PbGe3Si8 (P3m1) by HISS+SOC => computed VBM–CBM gap 0.00 eV
CuAgZnSiSTe3 (P1) by PBEsol => atomic volume 25.0 Å3/atom
CsKGa2Pb2 (P4mm) by SevenNet-0 (machine-learned potential) => arithmetic mean of the Voigt and Reuss shear moduli 6.61 GPa, isotropic Young's modulus in the Voigt–Reuss–Hill (VRH) scheme 17.57 GPa, second-order elastic constant C11 29.58 GPa, second-order elastic constant C12 16.39 GPa, second-order elastic constant C13 12.12 GPa, second-order elastic constant C33 19.35 GPa
Cs2MgI4 (I4/mmm) by PBEsol => formation enthalpy -1.52 eV per atom
TaNb2WP4 (Pmm2) by HSE06 => atomic volume 15.2 Å3/atom
BiSb3O2Se4 (Cm) by r²SCAN+D3(BJ)-ATM (remark: doubtful) => ε_∞ (isotropic average) 14.31, static refractive index n(0) averaged over directions 3.784
Ni2Si (Fm-3m) by r²SCAN+rVV10 => formation enthalpy -0.37 eV per atom [observed: Ni2Si (anti-PbCl2 type, low-temperature form, Pnma): formation enthalpy = -132 kJ/mol, or -0.455 eV/atom (298 K)]
TaNiSi4 (R-3m) by PET-OMAD-S (machine-learned potential) => lowest zone-centre optic mode frequency (negative when imaginary) 124.2 cm-1
ordered ZnSi0.5Ge0.5N2 (Pc) by PET-MAD-S 1.6 (machine-learned potential) => formation enthalpy -0.68 eV per atom
BeHg2Zn2Te5 (R3m) by PET-OMat-S (machine-learned potential) => second-order elastic constant C44 16.34 GPa, Poisson's ratio (Hill) 0.306, polycrystalline longitudinal sound velocity 3.165 km s⁻¹, aggregate shear-wave velocity V_S 1.673 km s⁻¹, Θ_D (elastic) 177.3 K
LaRuNAs (P4/nmm) by r2SCAN => atomic volume 17.3 Å3/atom
ScSnSbTe4 (R3m), under uniaxial strain of +1% in the [0001] direction by rVV10 => lowest zone-centre optic mode frequency (negative when imaginary) 30.42 cm-1
In2GeS (I-42d) by HSE06 => computed VBM–CBM gap 0.59 eV
ordered RbGa0.5Al0.5O2 (I-4) by PBEsol => second-order elastic constant C13 56.44 GPa, second-order elastic constant C33 74.87 GPa, second-order elastic constant C44 34.26 GPa, Poisson's ratio (Hill) 0.312, polycrystalline longitudinal sound velocity 5.061 km s⁻¹, aggregate shear-wave velocity V_S 2.646 km s⁻¹
AuBiOTe (Cmme), under 1.5 GPa pressure by PBEsol (remark: without LO-TO splitting) => top zone-centre optical mode 378 cm-1
Mg2TiPb (C2/m) by HSE06 => atomic volume 20.4 Å3/atom
ordered Ge0.25Si0.75 (P-3m1) by PBEsol => atomic volume 20.6 Å3/atom
ZrHfTiO (Immm) by BLYP => formation enthalpy -1.43 eV per atom
Be2Ge2P3Bi (C2) by DD-r²SCANH => computed VBM–CBM gap 0.75 eV
Co3PtN (Pm-3m), -2% equibiaxial strain in (001) by r²SCAN+rVV10 => total magnetic moment per atom 1.10 Bohr magnetons per atom
ordered AlTlS0.5Se1.5 (P3m1), -2% equibiaxial strain in (0001) by PBEsol => computed VBM–CBM gap 0.00 eV
CuAu-I ordered In0.5Ga0.5As, under uniaxial strain of +3% in the [001] direction by PET-OMat-S+D3(BJ) (machine-learned potential) => atomic volume 25.9 Å3/atom
Cd6TeS5 (Cm) by TASK => computed VBM–CBM gap 2.00 eV
CsLiS (R-3m) by PBEsol on HSE06 bands + SOC => direction-averaged μ_e at 300 K 31.22 cm²/Vs, basal-plane electron mobility at 300 K 33.36 cm²/Vs, electron mobility parallel to c at 300 K 26.93 cm²/Vs
C40 TaGe2 by PBEsol => lowest zone-centre optic mode frequency (negative when imaginary) 78.74 cm-1
IrCuAl2 (P-6m2) by PBEsol => lowest zone-centre optic mode frequency (negative when imaginary) 83.72 cm-1, basal-plane ρ_e-ph at 300 K 23.45 μΩ-cm, ρ_ph(300 K) along c 11.48 μΩ-cm, e-ph coupling constant 0.644, electronic mean free path at T = 300 K 5.415 nm
ordered PbZnS1.5Te0.5 (R3m) by SCAN0 => computed smallest valence-to-conduction band gap at the same k-point 2.114 eV
Bi2S2Se (R-3m), under uniaxial strain of +0.8% in the [1-100] direction by PET-OMat-S+D3(BJ) (machine-learned potential) => energy difference ΔE with respect to the unstrained lattice 0.289 meV per atom, axial stress under uniaxial loading (tensile positive) 0.445 GPa
Sr2CuInO3S (P4/nmm), +0.8% equibiaxial strain in (001) by PBEsol (remark: without LO-TO splitting) => top zone-centre optical mode 628 cm-1
cubic Laves phase TiCo2, +3% equibiaxial strain in (110) by LDA => atomic volume 11.8 Å3/atom [observed: unstrained TiCo2 (Fd-3m): volume = 12.55 Å³/atom (diffraction)]
VW2CN2 (C2), under 5 GPa pressure by PBEsol => atomic volume 9.5 Å3/atom
CuIr3 (Cmmm) by PBEsol => bulk modulus B 324 GPa